Simulation summary

NaLiC2 (C2/c, monoclinic), -1.5% biaxial strain in the (001) plane | MACE-MPA-0 (machine-learned potential) | energy relative to the unstrained cell 1.874 meV/atom | mean in-plane stress, positive in tension -1.401 GPa
GeSe (germanium(II) selenide), isolated sheet | LDA | electron affinity 3.62 eV
Cs2SiF6 (cesium silicofluoride) (Fm-3m, cubic) | GW (G0W0@PBEsol) | theoretical smallest direct gap 11.07 eV
Ga2AlBi3 (P63mc) | GGA-PBE | volume 33.5 Å³ per atom
ScInSiGeO7 (P1, triclinic), -2.4% biaxial strain in the (001) plane | GGA-PBE | hole mass (harmonic mean over directions) 1.997 m_e
Ba2ZrSnO6 (P4/mmm), +1% uniaxial strain along [100] | WC | volume 14.6 Å³ per atom
HfB2 (hafnium diboride) (P6/mmm, hexagonal), on the lattice of AlB2 | r²SCAN | elastic constant C33 773.2 GPa | elastic constant C44 436.2 GPa | Poisson's ratio (Hill average) 0.181 | longitudinal speed of sound in a polycrystal 8.563 km/s | transverse speed of sound in a polycrystal 5.346 km/s | elastic Debye temperature 861.5 K; vs lab value: unstrained HfB2 (P6/mmm): Poisson's ratio 0.12 (polycrystal), Debye temperature 550 K
tetragonal strontium titanium trioxide (I4/mcm, tetragonal), -0.75% biaxial strain in the (001) plane | GGA-PBEsol | volume 11.7 Å³ per atom; vs lab value: unstrained SrTiO3 (I4/mcm): volume 11.84 Å³/atom (diffraction)
Pd2Ni5 (R-3m, rhombohedral), spins ferromagnetic | GGA-PBEsol | formation energy 0.08 eV per atom
VN (Fm-3m) | LDA (remark: without LO-TO splitting) | highest zone-center phonon 412 cm⁻¹
Ag (metallic silver) (Fm-3m, cubic), -1% uniaxial strain along [001] | PET-OMat-S (machine-learned potential) | volume 17.8 Å³ per atom; vs lab value: unstrained Ag (Fm-3m): volume 17.06 Å³/atom (diffraction)
PtCu2 (P-3m1, trigonal) | GGA-PBE | lattice constant a 2.699 Å | lattice constant c 6.393 Å | density 13.27 g/cm³ | mean distance to the nearest neighbour 2.587 Å | shortest distance from Cu to its first shell of neighbours 2.533 Å | longest distance from Cu to its first shell of neighbours 2.699 Å